First-principles data

Experiment gives HfSiO4 (amorphous) a band gap of 6.0 eV. HSE06 predicts that HfSiO4 (I41/amd) has a computed E_g of 7.16 eV.
HSE06 gives NiAuSn (I4/mmm) a computed E_g of 0.00 eV.
When unstrained LaGaO3 (Pnma) is measured, the band gap is 4.4 eV. HISS predicts that orthorhombic lanthanum gallate (Pnma) (+1.5% biaxial strain in the (001) plane) has a computed E_g of 6.32 eV.
r2SCAN gives LaSbS2F2 (Pmn21) (+2.25% biaxial strain in the (001) plane) a computed E_g of 1.97 eV.
HSE06 gives In2Ga3P4Sb (R3m) a computed E_g of 0.30 eV.
HSE06 predicts that SrPdZn2In (Imm2) has a computed E_g of 0.00 eV.
LDA predicts that Si2GeAl (Cm) (on the lattice of Si2GeSn) has a computed E_g of 0.00 eV.
HSE06 predicts that GaSb3STe5 (R3m) (at 4 GPa) has a computed E_g of 0.00 eV.
HSE03 gives ZrNi2Cd3 (P6/mmm) a computed E_g of 0.00 eV.
Experiment gives unstrained MoRh (phase not stated) a band gap of 0 eV (a metal, no gap). BEEF-vdW predicts that B19 MoRh (+2.4% uniaxial strain along [010]) has a computed E_g of 0.00 eV.
HISS predicts that TaVSi2Sb2 (P4mm) has a computed E_g of 0.00 eV.
HSE03 gives Co2NiAl (P4/mmm) (-3% uniaxial strain along [110]) a computed E_g of 0.00 eV.
HSE06 predicts that TaNi3 (Pm-3m) has a computed E_g of 0.00 eV.
TPSSh predicts that NaBeP (P-6m2) has a computed E_g of 1.26 eV.
r2SCAN+SOC gives Ag2B (Immm) a computed E_g of 0.00 eV.
HSE06 predicts that W2Pt3 (I4/mmm) has a computed E_g of 0.00 eV.
When Cu2ZnGeSe4 (I-4) is measured, the band gap is 1.38 eV (powder, diffuse reflectance). HSE06 predicts that kesterite-type CZGSe has a computed E_g of 1.05 eV.
HSE12s gives CaHgF4 (P4/mmm) a computed E_g of 4.86 eV.
HSE03 predicts that Y3Co2Ga (P4/mmm) (-2.25% biaxial strain in the (001) plane) has a computed E_g of 0.00 eV.
r2SCAN predicts that LiNbRhGa (F-43m) has a computed E_g of 0.60 eV.
PBEsol gives CaZrO3 (R3c) a computed E_g of 4.41 eV.
HSE06 gives CdCN2 (cadmium cyanamide) (R-3m) a computed E_g of 3.63 eV.
PBE0+SOC predicts that In2Ga3BP6 (Pmm2) has a computed E_g of 1.78 eV.
r2SCAN+rVV10 gives Mg3ScS4 (Cmmm) a computed E_g of 0.00 eV.